First-principles data

intermetallic CoPt2Pd (space group P4/mmm), up-up-down-down antiferromagnetic order; WC; largest on-site spin moment: 1.922 μ_B
ordered Zr0.5Ti0.5Si (space group Pmm2), at 3 GPa; PET-MAD-S 1.6 (machine-learned potential); average volume per atom: 16 Å3/atom
SrPbCl6 (strontium lead chloride) (space group R-3m), keeping the SrPtCl6 lattice; mTASK; calculated electronic band gap: 1.2 eV
Sc3Hf2ZrRu3Ir3 (space group Imm2), -0.75% biaxial strain parallel to (010); MACE-MPA-0 (machine-learned potential); average volume per atom: 17 Å3/atom
Cs2AuBi (space group Cmcm), +1.5% biaxial strain in the (001) plane; HSE06 hybrid DFT; calculated minimum direct band gap: 1.281 eV; strain energy per atom: 1.384 meV/atom; ⟨σ_∥⟩ (tension positive): 0.317 GPa
zinc monosulfide (ZnS) (space group P6_3mc), at 10 GPa; DFT (PBEsol); average volume per atom: 17 Å3/atom; vs lab value: ZnS (4-layer polytype, P63mc) at ambient pressure: volume 19.81 Å³/atom (diffraction)
Cu4In4Se7S (space group Imm2), -2.4% uniaxial strain along [010]; SG4; average volume per atom: 23 Å3/atom
NaTiSe4 (sodium titanium selenide) (space group P2_1/c), +1% biaxial strain parallel to (010); TASK; calculated electronic band gap: 1.4 eV
intermetallic Mn2FeAl3 (space group P4/mmm); DFT (PBEsol); unit cell dimension a: 2.844 Å; unit cell dimension c: 9.023 Å; ρ: 5.612 g/cm^3; mean nearest-neighbour (NN) spacing: 2.487 Å; minimum first-shell coordination distance d_min of Al: 2.435 Å; d_max from Al to its first coordination shell: 3.139 Å
intermetallic Nb3Ti2Mo2 (space group R-3m); optB88-vdW; near-Fermi-level density of states (DOS, window half-width ≈ 0.2 eV): 1.178 states/eV per atom
cobalt diselenide (CoSe2) (space group C2/m), at 6 GPa; r2SCAN meta-GGA; near-Fermi-level density of states (DOS, window half-width ≈ 0.2 eV): 0.272 states/eV per atom
intermetallic Cr3RuAl4 (space group P4/mmm); PET-OMat-S (machine-learned potential); bulk modulus B_0: 125 GPa